ordered Cd₀.₅Zn₀.₅CuO₂ (space group P4̄2m, tetragonal) by PBEsol -> Poisson's ratio (Hill average) 0.364, longitudinal speed of sound in a polycrystal 5.024 km/s, transverse speed of sound in a polycrystal 2.323 km/s, elastic Debye temperature 345.6 K
Al2S2Te (space group I41md) by r2SCAN -> energy of formation -1.05 eV/atom
LuSbO₄ (space group I4₁/a, tetragonal) by r²SCAN+D3(BJ) -> mean electron mass 0.37 m_e
ordered WNbSi₃.₅Ge₀.₅ (space group I4mm, tetragonal) by PBEsol -> elastic constant C33 465.0 GPa, elastic constant C44 202.7 GPa, Poisson's ratio (Hill average) 0.173, longitudinal speed of sound in a polycrystal 7.275 km/s, transverse speed of sound in a polycrystal 4.573 km/s, elastic Debye temperature 621.1 K
NbSnPtS₆ (space group P3m1, trigonal) by r2SCAN (remark: doubtful: it includes the strain energy of another functional's geometry) -> energy of formation -0.68 eV/atom
MnFe2Al3 (space group P4/mmm), at 4 GPa by PBEsol -> volume 11.6 Å³/atom
MgGa2GeN4 (space group I-42m), -0.5% uniaxial strain along [001] by BEEF-vdW -> volume 12.0 Å³/atom
AuPd₂Sn₂Sb (space group R3̄m, rhombohedral) by PBEsol (remark: without LO-TO splitting) -> top optical phonon 164 cm-1
Au₂ZnGe (space group Fm3̄m, cubic) by rev-vdW-DF2 (remark: without LO-TO splitting) -> top optical phonon 107 cm-1
B19 VPt (space group Pmma) by PET-OMAD-S (machine-learned potential) (remark: without LO-TO splitting) -> top optical phonon 265 cm-1
W₃Ge (space group Pm3̄n, cubic), cell parameters taken from Cr₃Ge by r2SCAN -> density of states within about 0.2 eV of the Fermi level 0.315 states/eV per atom
ordered ScTe₀.₅S₀.₅ (space group R3m, rhombohedral) by LDA -> mean Fermi velocity 3.036 10⁵ m/s
AuBiS2 (space group R-3m) by PBEsol -> hole mass (harmonic mean over directions) 0.552 m_e, shear modulus (Hill average) 8.91 GPa, Young's modulus (Hill average) 25.28 GPa, elastic constant C11 53.52 GPa, elastic constant C12 33.02 GPa
Hg2Zn4TeSSe4 (space group C2) by Stillinger-Weber (force field) -> lowest optical phonon at the zone centre (negative if imaginary) 62.59 cm⁻¹
Si4CGe3 (space group Amm2), at 9 GPa by GFN1-xTB (tight binding) -> volume 18.5 Å³/atom
HfTa₂Mo (space group P4/mmm, tetragonal) by PBEsol -> density of states within about 0.2 eV of the Fermi level 1.249 states/eV per atom, mean Fermi velocity 4.106 10⁵ m/s, shear modulus (Hill average) 40.87 GPa, Young's modulus (Hill average) 113.9 GPa, elastic constant C11 293.7 GPa, elastic constant C12 126.0 GPa
SrMgSn₂Al (space group I4̄m2, tetragonal) by LDA -> computed band gap 0.00 eV
Ti2VSn (space group P4/mmm) by PET-OMat-S (machine-learned potential) -> elastic constant C44 63.56 GPa, Poisson's ratio (Hill average) 0.313, longitudinal speed of sound in a polycrystal 5.311 km/s, transverse speed of sound in a polycrystal 2.772 km/s, elastic Debye temperature 357.9 K
ordered Mg₀.₂₅Cd₀.₇₅S (space group R3m, rhombohedral) by HISS -> volume 24.4 Å³/atom
Al₂O₃ (space group R3̄, rhombohedral) by PET-OMAD-S (machine-learned potential) -> volume 9.0 Å³/atom; vs lab value: Al2O3 (R-3c): volume = 8.50 Å³/atom (diffraction)
anatase TiO2 (space group I41/amd) by r2SCAN (remark: doubtful: two programs disagree under PBEsol) -> lattice thermal conductivity along the c axis at 300 K 7.018 W/(m K); vs lab value: TiO2 (I41/amd): thermal conductivity = 4.3 W/(m K) (film, 345 nm, along c, 295 K, time-domain thermoreflectance)
MgTl2SeSTe2 (space group P1) by MACE-MPA-0 (machine-learned potential) -> energy of formation -0.38 eV/atom
ordered AgNiAs₀.₅P₀.₅ (space group P4mm, tetragonal) by LDA -> density of states within about 0.2 eV of the Fermi level 0.694 states/eV per atom
LaPdGe₂Si (space group I4mm, tetragonal) by MACE-MPA-0 (machine-learned potential) (remark: without LO-TO splitting) -> top optical phonon 302 cm-1